hafnium germanate (HfGeO<sub>4</sub>) [Pmn2<sub>1</sub>] by MACE-MPA-0 (machine-learned potential) => volume 11.2 Å³/atom; vs observed: HfGeO4 (I41/a): volume 10.34 Å³/atom (diffraction)